DFT results

At the AM05 level, MoSi2-type TaNi2 shows an electronic DOS in a window of about ±0.4 eV centered on the Fermi energy of 0.497 states/eV per atom.
At the r2SCAN meta-GGA level, monoclinic YLuNb2O8 [No. 8] shows an average volume per atom of 15.0 Å^3/atom.
At the DFT (PBEsol) level, rhombohedral Mn2CoMoO6 [No. 146] shows a stiffness matrix element C13 of 215.8 GPa, a stiffness matrix element C33 of 399.9 GPa, a stiffness matrix element C44 of 115.1 GPa, a Poisson's ratio ν_H in the Hill approximation of 0.384, a longitudinal wave velocity of the polycrystalline aggregate of 7.021 km s⁻¹ and a transverse elastic wave velocity in the polycrystal of 3.044 km s⁻¹.
At the HSE06 hybrid DFT level, tetragonal La2GaSi2 [No. 127] shows a lowest optical phonon frequency at Γ (imaginary shown as negative) of 60.73 cm^-1.
According to SG4, trigonal ordered ZnS0.5Te0.5 [No. 156] has an average volume per atom of 23.4 Å^3/atom.
According to MS2, Na2LaBiTe4 [P2/m] has a ΔE_f of -1.00 eV/atom.
At the DFT-LDA level, tetragonal Cs2MoF5 [No. 123] (remark: not the ground state) shows a lowest optical phonon frequency at Γ (imaginary shown as negative) of 56.62 cm^-1.
According to HSE06 hybrid DFT, monoclinic LiCdAlS3 [No. 8] has a lowest optical phonon frequency at Γ (imaginary shown as negative) of 75.83 cm^-1.
According to r2SCAN meta-GGA, tetragonal KRbO [No. 129] has an average volume per atom of 23.7 Å^3/atom.
At the BEEF-vdW level, monoclinic AuAg4Sn [No. 12] shows a ΔE_f of -0.03 eV/atom.
According to optB88-vdW, hexagonal PdPtGe [No. 186] has an electronic DOS in a window of about ±0.2 eV centered on the Fermi energy of 0.361 states/eV per atom.
According to DFT-LDA, Sn3SSe5 [P3m1] (at 2 GPa) has a calculated energy gap of 0.36 eV. As measured, Sn3SSe5 (alloy, P-3m1) at ambient pressure has an optical gap of 1.41 eV (300 K, piezoreflectance).
At the HSE06 hybrid DFT level, hexagonal KCdSb [No. 194] shows a lowest optical phonon frequency at Γ (imaginary shown as negative) of 32.23 cm^-1.
At the r2SCAN meta-GGA level, monoclinic SrZrAs2O8 [No. 12] shows an average volume per atom of 15.0 Å^3/atom.
According to HSE06 hybrid DFT, monoclinic lead(II) chloride (PbCl2) [No. 11] (+1% (100) biaxial strain) has a calculated smallest valence-to-conduction band gap at the same k-point of 4.731 eV, an E(ε) − E(0) of 0.567 meV atom⁻¹ and an avg. in-plane stress (+ = tension) of 0.286 GPa. In experiments on unstrained PbCl2 (orthorhombic, Pnma), the band gap is 4.86 eV (5 K, from n=1 and n=2 excitons, assumed hydrogenic, exciton series).
According to DFT (PBEsol), tetragonal cadmium diarsenide (CdAs2) [No. 98] (-1.6% strain applied along the [110] axis) has a lowest optical phonon frequency at Γ (imaginary shown as negative) of 49.43 cm^-1, an average κ_L at 300 K of 3.037 W/(m·K), a basal-plane (⊥ c) lattice thermal conductivity at T = 300 K of 2.212 W/(m·K), a c-axis phonon thermal conductivity κ_ph at T = 300 K of 4.687 W/(m·K) and an isotopically pure lattice thermal conductivity κ_pure at 300 K, averaged over x, y and z of 3.054 W/(m·K).